First-principles data

Within DFT (PBEsol), TaCrW₂C₃ in R3m, no. 160 (6 GPa) is found to have a V/N of 11 A^3/atom.
BaSrCrNbO₆ in F-43m, no. 216 (ferromagnetic) was studied in DFT (r2SCAN), where its V/N equals 13 A^3/atom.
Hf₂TiTe₆ in C2/m, no. 12 (biaxially strained by -2% in the (100) plane) was studied in r2SCAN+D3(BJ), where its V/N equals 30 A^3/atom.
Within PET-OMat-S (machine-learned potential), MnRh₂WO₈ in Cmmm, no. 65 (biaxially strained by -1.2% in the (100) plane) is found to have a V/N of 11 A^3/atom.
When C6H4BCl3N2Se (C2/m) at ambient pressure is measured, the volume is 14.43 Å³/atom (296 K, diffraction). Within HSE06+D3(BJ), C₆H₄BCl₃N₂Se in C2/m, no. 12 (3 GPa) is found to have a V/N of 12 A^3/atom.
Within DFT (PBEsol), LiCoFeO₃ in C2, no. 5 (remark: doubtful: it relaxed to a cell whose proportions differ from the given one's by over 8%) is found to have a V/N of 9 A^3/atom.
Measurements on CClN (Pmmn) find a volume of 21.63 Å³/atom (diffraction). CClN in R3m, no. 160 was studied in SevenNet-0+D3(BJ) (machine-learned potential), where its V/N equals 21 A^3/atom.
In experiments on unstrained GaTe (C2/m), the volume is 29.94 Å³/atom (diffraction). Within DFT (PBEsol), NaCl-type gallium(II) telluride (uniaxially strained by +1.5% along [001]) is found to have a V/N of 25 A^3/atom.